Calculated properties

crystal, space group, system, theory, remark, result, experiment
Sc2GaAlO6, Cm, -1.5% uniaxial strain along [100], GGA-PBEsol, -, total energy per atom referenced to zero strain 1.101 meV atom⁻¹; σ_uniaxial (tensile > 0) -1.865 GPa, -
MgSb2Sn, "R3m, no. 160", -, PBE+D3(BJ), doubtful, DOS near EF (about ±0.2 eV) 0.141 states/eV per atom, -
BaFCl, F-43m, -, DFT-LDA, -, volume per atom 25.2 Å3/atom, BaFCl (P4/nmm): volume = 23.56 Å³/atom (diffraction)
Li5O5Sb, "C2/m, no. 12", under uniaxial strain of +3% in the [001] direction, GW (G0W0@PBE), -, theoretical smallest valence-to-conduction band gap at the same k-point 5.568 eV, -
ordered In0.75Al0.25As, "Pmmm, no. 47", -, rSCAN, -, DOS near EF (about ±0.2 eV) 0.341 states/eV per atom, -
BiNaTe2, "R-3m, no. 166", -, SevenNet-0 (machine-learned potential), -, ΔEf -0.58 eV per atom, -
Fe2O7Tc2, "I41/amd, no. 141", -, r²SCAN, -, largest atomic spin magnetic moment 3.860 μB, -
B2CS, "R3m, no. 160", "biaxial ε∥ = +1.2%, (11-20) plane", GGA-PBEsol, -, total energy per atom referenced to zero strain 2.833 meV atom⁻¹; direction-averaged in-plane stress σip (positive for tension) 4.273 GPa, -
CuPt2, "I4/mmm, no. 139", -, RPBE, doubtful: it includes the strain energy of another functional's geometry, ΔEf -0.08 eV per atom, -
Nb3O9Pb2Sn, "P-3m1, no. 164", "biaxial ε∥ = +1.6%, (0001) plane", GGA-PBE, -, DOS near EF (about ±0.4 eV) 0.366 states/eV per atom; total energy per atom referenced to zero strain 1.850 meV atom⁻¹; direction-averaged in-plane stress σip (positive for tension) 1.902 GPa, -
WAl, Cmmm, -, revTPSS, -, volume per atom 15.1 Å3/atom, -
BrIn2P, -, "two-dimensional (2D) nanosheet, isotropic in-plane strain of +1.2%", PBE+D3(BJ), -, total energy per atom referenced to zero strain 1.808 meV atom⁻¹; avg. in-plane σ2D (tension > 0) 0.914 N/m, -
Mg2ZnO3, I4/mmm, -1.6% biaxial strain in the (001) plane, optB88-vdW, -, volume per atom 9.6 Å3/atom, -
Al2Ga, "P-3m1, no. 164", "biaxial ε∥ = -2.4%, (0001) plane", GGA-PBEsol, -, lattice parameter a 2.795 angstrom, -
TaC, Fm-3m, on the lattice of ZrC, PBE+SOC, -, density of states at the Fermi energy 0.367 states/eV per atom; average Fermi velocity 8.647 10⁵ m/s, -
CuFGeP, "P4/mmm, no. 123", at the lattice parameters of SnCuPF, PET-MAD-S 1.6 (machine-learned potential), -, C44 31.75 GPa; polycrystalline Poisson's ratio ν (Hill average) 0.215; aggregate compressional wave velocity VP 4.051 km/s; transverse elastic wave velocity in the polycrystal 2.441 km/s; θD^el 310.2 K, -
Au5Sn, R32, -0.75% biaxial strain in the (0001) plane, GGA-PBEsol, "doubtful: the k-mesh, or the interpolation on it, may be too coarse", total energy per atom referenced to zero strain 1.295 meV atom⁻¹; direction-averaged in-plane stress σip (positive for tension) -1.604 GPa, -
Al4AsP2Sb, "R3m, no. 160", -, GGA-PBE, -, softest optical mode frequency at q = 0 (negative if unstable) 50.84 1/cm, -
CaO2TeTi, "P3m1, no. 156", +4.5% shear deformation between [0001] and [1-100], SevenNet-0 (machine-learned potential), without LO-TO splitting, highest-frequency Γ mode without LO–TO splitting 528 1/cm, -
ordered ZnSe0.5Te0.5, "P3m1, no. 156", -, Stillinger-Weber (force field), -, shear modulus (VRH average) 32.72 GPa; Hill Young's modulus EH 86.15 GPa; C11 132.3 GPa; C12 63.27 GPa; C13 49.14 GPa; C33 118.8 GPa, -
InNbS4, "Cmmm, no. 65", at a pressure of 2 GPa, GGA-PBE, -, theoretical Eg 0.00 eV, -
AgCu2Sn, "P3m1, no. 156", -, MACE-MPA-0 (machine-learned potential), -, volume per atom 17.5 Å3/atom, -
CrInO3, "Pna21, no. 33", ferromagnetic (010) planes stacked antiferromagnetically, GGA-PBE, -, mass density 6.632 g/cm3; mean distance to the closest neighbouring atom 2.030 angstrom, -
NaSn3, Pm-3m, -, MACE-MPA-0 (machine-learned potential), -, shear modulus (VRH average) 13.54 GPa; Hill Young's modulus EH 36.68 GPa; C11 55.95 GPa; C12 35.05 GPa; C44 16.10 GPa; polycrystalline Poisson's ratio ν (Hill average) 0.354, -
AlAs3GaIn, "Cm, no. 8", -, PBE+D3, -, effective mass of electrons 0.03 m_e, -
Se2V, "Imma, no. 74", -, AM05, -, DOS near EF (about ±0.2 eV) 0.385 states/eV per atom; spin polarization near EF 96.47 %; largest atomic spin magnetic moment 1.184 μB, -
MoReS2Se2, "Pm, no. 6", -, GGA-PBE, -, DOS near EF (about ±0.4 eV) 0.183 states/eV per atom, -
AlGaNSb, "Pc, no. 7", under uniaxial strain of +1% in the [001] direction, GGA-PBE, -, lattice parameter a 6.563 angstrom; b-axis length 7.886 angstrom; length of lattice vector c 5.808 angstrom; mass density 5.137 g/cm3; mean distance to the closest neighbouring atom 2.120 angstrom; minimum first-shell distance around N 1.904 angstrom, -
O3SnZn, "R32, no. 155", -, HSE, -, theoretical smallest valence-to-conduction band gap at the same k-point 2.753 eV, "O3SnZn (R-3): band gap = 3.7 eV (powder, optical absorption)"
ordered GaSe0.5S0.5, -, "two-dimensional (2D) nanosheet, isotropic in-plane strain of +4%", CHGNet 0.3.0 (machine-learned potential), -, total energy per atom referenced to zero strain 14.35 meV atom⁻¹; avg. in-plane σ2D (tension > 0) 1.804 N/m, -
SnZn5, "R32, no. 155", -, PET-MAD-S 1.6 (machine-learned potential), -, ΔEf 0.08 eV per atom, -
CsO, "P-62m, no. 189", -, r2SCAN+rVV10, -, theoretical Eg 2.22 eV, -